compound	space group	system	method	result	experimental value
lead germanide (PbGe)	F4̄3m, cubic	+0.75% biaxial strain in the (110) plane	DFT-LDA	DOS within ~0.2 eV of EF 0.192 states/eV per atom; mean magnitude of the group velocity on the Fermi surface 7.589 10⁵ m/s	-
titanium rhenium sulfide (TiReS₄)	P6̄m2, hexagonal	-	r²SCAN	DOS within ~0.2 eV of EF 0.673 states/eV per atom	-
Cd₂AsI	P6̄m2, hexagonal	at 1 GPa	GGA-PBEsol	DOS within ~0.2 eV of EF 0.249 states/eV per atom; mean magnitude of the group velocity on the Fermi surface 5.321 10⁵ m/s	-
NiCu7	Fm-3m	+2% biaxial strain in the (001) plane	WC	DOS within ~0.2 eV of EF 0.325 states/eV per atom; E_strained − E_unstrained 2.565 meV per atom; average of the two in-plane principal stresses (tension taken as positive) 2.070 GPa	-
GeSi₆C	Pm, monoclinic	-	DFT-LDA	DOS within ~0.2 eV of EF 0.088 states/eV per atom	-
tetragonal RuSrO₃	I4/mcm, tetragonal	-	WC	DOS within ~0.2 eV of EF 0.483 states/eV per atom; spin polarization around the Fermi energy -28.58 %; max. atomic spin moment ms 1.120 μ_B	RuSrO3 (Pnma): ordered moment 1.4 μB (for Ru, neutron powder diffraction)
intermetallic NbWMo	P3m1, trigonal	at 4 GPa	PW91	DOS within ~0.2 eV of EF 0.496 states/eV per atom; mean magnitude of the group velocity on the Fermi surface 7.846 10⁵ m/s	-
SrCdSn2	Amm2	on the lattice of CaCdSn2	LAK	DOS within ~0.2 eV of EF 0.351 states/eV per atom; mean magnitude of the group velocity on the Fermi surface 6.990 10⁵ m/s	-
tantalum aluminum carbide (Ta₅Al₂C₃)	R3̄m, rhombohedral	at 4 GPa	AM05	DOS within ~0.2 eV of EF 0.188 states/eV per atom	-
copper selenide (Cu₃Se₂)	P4mm, tetragonal	-	r²SCAN	DOS within ~0.2 eV of EF 0.519 states/eV per atom	-
palladium platinum telluride (PdPtTe₂)	P3̄m1, trigonal	-1.2% uniaxial strain along [1-100]	GGA-PBE	DOS within ~0.2 eV of EF 0.547 states/eV per atom; E_strained − E_unstrained 0.590 meV per atom; uniaxial stress (+ tensile, − compressive) -0.682 GPa	-
intermetallic Fe₂Pt₃Pd₃	P4mm, tetragonal	on the lattice of Fe2Pt3Ni3	GGA-PBEsol	DOS within ~0.2 eV of EF 1.061 states/eV per atom; spin polarization around the Fermi energy -47.53 %; max. atomic spin moment ms 2.990 μ_B	-